Calculated properties

- Heusler Zn₂AuAg: DFT-r2SCAN average volume per atom 15.5 Å³ per atom [lab value: volume = 15.60 Å³/atom (diffraction)]
- RuV₃Ta₂ in R3̄m, no. 166: r²SCAN+rVV10 average volume per atom 14.9 Å³ per atom
- In₂CaO₄ in Fd3̄m, no. 227: HSEsol average volume per atom 13.9 Å³ per atom
- Sn₃AuCa₃ in C2/m, no. 12: DFT-r2SCAN average volume per atom 27.6 Å³ per atom
- HfSc₂₆N₂₇F in F4̄3m, no. 216, spin-restricted: DFT-r2SCAN average volume per atom 11.4 Å³ per atom
- Sc₃Se in Pnma, no. 62: r²SCAN+rVV10 average volume per atom 21.6 Å³ per atom
- Hf₁₈SiC₁₂O₅ in Cm, no. 8, spin-restricted: DFT-r2SCAN average volume per atom 12.7 Å³ per atom
- BaPdSi in P213: DFT-r2SCAN average volume per atom 25.1 Å³ per atom
- PrO₄N in Aem2, no. 39: r²SCAN+D4 average volume per atom 13.3 Å³ per atom
- Zn₄Pd₂Sr in Pnma, no. 62: DFT-r2SCAN average volume per atom 17.6 Å³ per atom
- Ca2AlO3Cl in P4/nmm: DFT-HSE06 average volume per atom 14.3 Å³ per atom
- In₂RhLi in Fm3̄m, no. 225: DFT-PBEsol average volume per atom 16.6 Å³ per atom
- Ru₁₉Er₅P₁₂ in P6̄2m, no. 189: DFT-r2SCAN average volume per atom 14.6 Å³ per atom
- AlBe₄Pt in F4̄3m, no. 216: DFT-r2SCAN average volume per atom 9.9 Å³ per atom
- Hf24SnSi7O64 in P-42m: DFT-r2SCAN average volume per atom 10.6 Å³ per atom
- AgSr₂O₃ in Immm, no. 71: r²SCANh average volume per atom 15.6 Å³ per atom
- Fe3Si in Fm-3m: DFT-r2SCAN average volume per atom 11.1 Å³ per atom [lab value: volume = 11.24 Å³/atom (diffraction)]
- SrSiTeO₆ in P312, no. 149: r²SCAN+rVV10 average volume per atom 12.7 Å³ per atom
- Ba₂O₂F₂ in Cmce, no. 64: DFT-HSE06 average volume per atom 18.0 Å³ per atom
- orthorhombic perovskite GaPrO₃: DFT-r2SCAN average volume per atom 11.7 Å³ per atom
- CdMg₅S₆ in C2/m, no. 12: r²SCAN+rVV10 average volume per atom 18.0 Å³ per atom
- wulfenite (PbMoO4) in I41/a: DFT-r2SCAN average volume per atom 15.0 Å³ per atom [lab value: volume = 14.90 Å³/atom (diffraction)]
- ordered Mg₀.₂₅Cd₀.₇₅S in P4̄3m, no. 215: r²SCAN+rVV10 average volume per atom 24.4 Å³ per atom
- Ba₂CaB₂O₆ in C2/m, no. 12: DFT-r2SCAN average volume per atom 13.8 Å³ per atom [lab value: volume = 13.76 Å³/atom (diffraction)]